According to r2SCAN, Sn3Ge2 (Cm, no. 8) (+1.2% shear strain between [100] and [010]) has a mean distance to the nearest neighbour of 2.802 Å, a shortest distance from Sn to its first shell of neighbours of 2.806 Å and a longest distance from Sn to its first shell of neighbours of 3.582 Å.
According to HSE06, Gd3Co2Zn (P4/mmm) has a net moment of 3.9 μB/atom.
At the r2SCAN level, Hf3Sb2 (R-3m, no. 166) shows a volume of 24 Å³/atom.
Measurements on Pd3Hf (P63/mmc) find a volume of 15.57 Å³/atom (diffraction). At the PET-OMAD-S (machine-learned potential) level, Pd3Hf (Pm-3m, no. 221) shows a volume of 15 Å³/atom.
Measurements on unstrained As2S3 (amorphous) find a refractive index of 2.4 (fiber glass). According to r2SCAN+D4, arsenic(III) sulfide (P2_1/m, no. 11) (on the lattice of Sb2S3) has a reflectance at 589 nm of 54.91 %, a refractive index at 589 nm of 3.346, an extinction coefficient at 589 nm of 3.286, a refractive index at 193 nm of 1.203 and an extinction coefficient at 193 nm of 1.631.
According to r2SCAN, MgRh4ZnGa2 (P4/mmm, no. 123) (P4/mmm order with 67% unlike pairs) has a computed band gap of 0.0 eV.
Experimentally, ZnTe (phase not stated) at ambient pressure has a hole mass of 0.6 m_e (directional geometric average mass). According to PBEsol, zinc telluride (P6_422, no. 181) (at 4 GPa) has a hole mass (harmonic mean over directions) of 0.162 m_e.
At the PBEsol level, GaAl4N2P3 (R3m, no. 160) (-0.8% biaxial strain in the (10-10) plane) shows an energy relative to the unstrained cell of 1.320 meV/atom and a mean in-plane stress, positive in tension of -1.663 GPa.
At the HSE06 level, Fe2ZnAl (I4/mmm, no. 139) (spins alternating (110) planes) shows a density of states within about 0.4 eV of the Fermi level of 0.461 states/eV per atom, a spin polarisation near the Fermi level of 31.05 % and a largest spin moment on one atom of 3.147 μB.
According to r2SCAN+rVV10, Mo3Al4 (I4/mmm, no. 139) has a volume of 15 Å³/atom.
According to PBEsol, Cd3HgTe4 (Fmm2, no. 42) (remark: doubtful: it relaxed to a cell whose proportions differ from the given one's by over 8%) has a hole mass (harmonic mean over directions) of 0.067 m_e.
At the BEEF-vdW level, rhombohedral boron nitride (remark: doubtful: it relaxed to a cell whose proportions differ from the given one's by over 8%) shows a hole mass (harmonic mean over directions) of 0.990 m_e.
According to mBJ, rubidium hexafluoroiridate(V) (R-3m, no. 166) has a net moment of 0.2 μB/atom.
According to vdW-DF2, Sb2Ga2Se3Te3 (R3m) has a density of states within about 0.2 eV of the Fermi level of 0.165 states/eV per atom.
Measurements on unstrained GaS (P63/mmc) find a band gap of 2.5 eV. According to rev-vdW-DF2, beta-gallium(II) sulfide (+2.25% shear strain between [11-20] and [1-100]) has a computed band gap of 1.4 eV.
According to LDA, Fe2NiB2 (P4/mbm, no. 127) (remark: doubtful) has a bulk modulus of 320 GPa.
At the r2SCAN+rVV10 level, C2INO (P-1, no. 2) shows a hole mass (harmonic mean over directions) of 1.734 m_e.
According to r2SCAN, LaV2Si2C (P4/mmm, no. 123) has a density of states within about 0.2 eV of the Fermi level of 0.580 states/eV per atom.
According to HSE06, LiLa2RuO6 (C2/m, no. 12) (-2.4% biaxial strain in the (001) plane) has a net moment of 0.3 μB/atom.
According to N12, HfZrAg (P4/nmm, no. 129) (remark: without LO-TO splitting) has a top optical phonon of 194 cm-1.
According to PBEsol, Ba2NiPtO6 (P3m1) has a bulk modulus of 72 GPa.
According to HSE06, Mg2Ge5ZnO8 (P4mm, no. 99) has a computed smallest direct gap of 1.932 eV and a median energy of the optical transitions of 6.842 eV.
According to r2SCAN, Zr3Co3Zn2Hg (Amm2, no. 38) (Amm2 order with 50% unlike pairs) has a density of states within about 0.4 eV of the Fermi level of 0.699 states/eV per atom, a spin polarisation near the Fermi level of -10.41 %, a largest spin moment on one atom of 1.607 μB and an energy relative to the Amm2 order with 33% unlike pairs of -22.93 meV/atom.
At the SevenNet-0 (machine-learned potential) level, BaHSI (P6_3mc, no. 186) (remark: without LO-TO splitting) shows a top optical phonon of 2723 cm-1.